rVV10 predicts that Si (space group I4/mmm) has a density of states within about 0.2 eV of the Fermi level of 0.420 states/eV per atom.
DFT-PBEsol gives EuFe5 (space group P6/mmm) (remark: doubtful: the average over energy may be far from the value at the Fermi level itself, and can even change the other way) a density of states within about 0.2 eV of the Fermi level of 2.639 states/eV per atom.
TM gives NbNi (space group Pmma, no. 51) (-1.2% [001] uniaxial strain) a density of states within about 0.2 eV of the Fermi level of 1.122 states/eV per atom and a mean Fermi velocity of 2.938 10⁵ m/s.
r²SCAN+D3(BJ) predicts that laitakarite (Bi4Se3) (ε_biax = -2% in the (10-10) plane) has an energy relative to the unstrained cell of 4.685 meV/atom and a mean in-plane stress, positive in tension of -1.213 GPa.
DFT-HSE06 gives HMnOF (space group Cmc21, no. 36) a calculated band gap of 3.88 eV.
HSEsol+SOC gives ScPtCuAl (space group F-43m, no. 216) a calculated band gap of 0.00 eV.
MACE-MPA-0 (machine-learned potential) gives VGa2 (space group Fddd, no. 70) (remark: without LO-TO splitting) a highest zone-center phonon frequency of 227 cm⁻¹.
PET-OMat-S+D3(BJ) (machine-learned potential) gives C8H10 (space group P21/c) (at 2 GPa) a volume of 7.6 Å³ per atom. In experiments on C8H10 (P21/c) at ambient pressure, the volume is 9.18 Å³/atom (160 K, diffraction).
DFT-r2SCAN gives CuAgBi2O4 (space group P1, no. 1) a calculated smallest direct gap of 0.949 eV.
DFT-r2SCAN gives ZrSiC2 (space group R3m) a density of 4.460 g/cm³, a mean distance to the nearest neighbour of 1.991 Å, a lattice constant a of 3.313 Å, a lattice constant c of 67.36 Å and a mean distance from the Zr site to its 4 nearest neighbours of 2.146 Å.
DFT-PBEsol predicts that Ni4Cu3 (space group I4/mmm, no. 139) (remark: without LO-TO splitting) has a highest zone-center phonon frequency of 271 cm⁻¹.
DFT-PBEsol gives MnCo5Al6 (space group Cmmm, no. 65) a lattice constant a of 3.991 Å, a lattice constant b of 12.00 Å, a lattice constant c of 5.721 Å, a density of 6.201 g/cm³ and a mean distance to the nearest neighbour of 2.442 Å.
r²SCAN+D3(BJ) gives C3H5P3O8 (space group Cmc21) a formation energy of -1.18 eV per atom.
EV93 predicts that BaCaHgP2 (space group P1) (P1 order with 64% unlike pairs) has a hole mass (harmonic mean over directions) of 0.369 m_e.
DFT-r2SCAN gives Ta4CoRh (space group F-43m, no. 216) (remark: not the ground state; doubtful) a Poisson's ratio (Hill average) of 0.325, a longitudinal speed of sound in a polycrystal of 4.364 km/s, a transverse speed of sound in a polycrystal of 2.224 km/s and an elastic Debye temperature of 288.4 K.
DFT-r2SCAN gives Cu2InSeS2 (space group Cc) a lattice constant a of 6.778 Å, a lattice constant b of 11.66 Å, a lattice constant c of 6.743 Å, a density of 5.116 g/cm³, a mean distance to the nearest neighbour of 2.324 Å and a β of the conventional cell of 110.3 °.
DFT-HSE06 gives delta′-NbN (space group P63/mmc) (+1.12% shear strain between [0001] and [1-100]) a density of states within about 0.2 eV of the Fermi level of 0.137 states/eV per atom, an energy relative to the unstrained cell of 0.972 meV/atom and a shear stress of 2.651 GPa.
optB88-vdW predicts that CsLiTeBr4Cl2 (space group C2, no. 5) (at 8 GPa) has a calculated band gap of 2.05 eV.
MS-PBEl gives Ga2Se2Te (space group I41md, no. 109) (ε_biax = -0.5% in the (100) plane) a hole mass (harmonic mean over directions) of 0.550 m_e, an energy relative to the unstrained cell of 0.625 meV/atom and a mean in-plane stress, positive in tension of -0.245 GPa.
DFT-PBEsol predicts that ordered CdS0.75Te0.25 (space group Pm, no. 6) has a volume of 26.8 Å³ per atom.
DFT-PBEsol gives AgFeS2 (space group P63/mmc) a formation energy of -0.32 eV per atom.
HSE12s gives Ti2RuNiSb2 (space group I-42d, no. 122) a calculated smallest direct gap of 0.768 eV.
mBEEF gives 1T-Nb2CS2 (sheared by +0.75% between the [1-100] and [0001] axes) a density of states within about 0.2 eV of the Fermi level of 0.292 states/eV per atom.
PET-MAD-S 1.6 (machine-learned potential) gives PtAu4Ag4 (space group I4/mmm, no. 139) a shear modulus (Hill average) of 27.95 GPa, a Young's modulus (Hill average) of 77.70 GPa, an elastic constant C11 of 167.2 GPa, an elastic constant C12 of 81.02 GPa, an elastic constant C13 of 103.5 GPa and an elastic constant C33 of 148.0 GPa.
HSE06+D3 gives CS2 (carbon disulfide) (space group Pbcn, no. 60) (at 2 GPa) a lattice constant a of 5.611 Å, a lattice constant b of 7.287 Å, a lattice constant c of 6.802 Å, a density of 1.818 g/cm³, a mean distance to the nearest neighbour of 1.539 Å and a shortest distance from C to its first shell of neighbours of 1.539 Å. As measured, CS2 (phase not stated) at ambient pressure has a density of 1.5539 g/cm³ (157.5 K).
mBEEF gives Pb2CaB6O12 (space group R-3) a hole mass (harmonic mean over directions) of 1.704 m_e and a median energy of the optical transitions of 9.309 eV.
evGW@r²SCAN predicts that BiN2F5 (space group Immm, no. 71) has a calculated smallest direct gap of 8.232 eV.
DFT-HSE06 predicts that ZnSe (space group P-3m1) has a calculated band gap of 2.53 eV. In the lab, ZnSe (phase not stated) shows a band gap of 2.7 eV (300 K, direct; zincblende and wurtzite not distinguished).
DFT-PBEsol predicts that K2PbCd2Te4 (space group C2/m, no. 12) (+2% [100] uniaxial strain) has a calculated smallest direct gap of 1.180 eV.
DFT-r2SCAN predicts that MgLi2SiTe4 (space group I-42m, no. 121) has a calculated smallest direct gap of 1.802 eV.
HISS gives Dy3Ag3Si2Ge (space group P-62m) a calculated band gap of 0.00 eV.
SCAN gives SbAlPAs (space group Cm) a density of states within about 0.4 eV of the Fermi level of 0.165 states/eV per atom.